DFT results

Q: What does r2SCAN+D3(BJ) give for Sb2SeTe2 (space group R3m) (+1% uniaxial strain along [1-100])?
A: The computed smallest direct gap is 0.208 eV.
Experiment gives unstrained Sb2SeTe2 (alloy, R-3m) a band gap of 0.42 eV (98 K, FTIR).